Formula, Space group, System, Functional, Remark, Maximum zone-center phonon frequency (no LO-TO splitting) [cm^-1], experiment
Fe₄PtNi₂, R3̄m, -, EAM (force field), without LO-TO splitting, 286, -
GaScN2, P3m1, on the lattice of GaAlN2, GGA-PBEsol, without LO-TO splitting, 753, -
GaAlP₂, P4̄m2, -, PBE+D3(BJ), without LO-TO splitting, 441, -
La₄N₂Se₃, Pnnm, -, GGA-PBE, without LO-TO splitting, 492, -
AuCuSn2, R-3, -, PW91, without LO-TO splitting, 199, -
NiSi, Pmmn, -1.2% uniaxial strain along [010], GGA-PBEsol, without LO-TO splitting, 417, "NiSi (Pnma): highest zone-centre phonon 398 cm⁻¹ (film, Raman scattering at room temperature)"
titanium orthosilicate, Cmmm, "under biaxial strain of +1.6% in the (001) plane, other dimensions fixed", GGA-PBE, without LO-TO splitting, 790, -
KNaH₂S₂, Pm, "under biaxial strain of -1.5% in the (001) plane, other dimensions fixed", r²SCAN, without LO-TO splitting, 2650, -
B₂NP, P3m1, (112̄0) in-plane biaxial strain of +2%, GFN1-xTB (tight binding), without LO-TO splitting, 901, -
2H-tantalum disulfide, -, at p = 6 GPa, r2SCAN+D3(BJ)-ATM, without LO-TO splitting, 428, "TaS2 (2H, P63/mmc) at ambient pressure: highest zone-centre phonon 400 cm⁻¹ (Raman spectroscopy)"
CsSnI₂Br perovskite, P4/mmm, -, GGA-PBEsol, without LO-TO splitting, 50, -
Ga₄P₃As, P4̄m2, -, GFN1-xTB (tight binding), without LO-TO splitting, 336, -
LiPdSn₂, Fm3̄m, fixed LiPdGa₂ cell, MACE-MPA-0 (machine-learned potential), without LO-TO splitting, 431, -
InBNP, P3m1, -1.6% biaxial strain in the (0001) plane, PET-MAD-S 1.6+D3(BJ) (machine-learned potential), without LO-TO splitting, 909, -
B₆N₅P, Cm, -, GFN1-xTB (tight binding), without LO-TO splitting, 1093, -
TaMoS₄, P6̄m2, -, PBE+D3(BJ), without LO-TO splitting, 447, -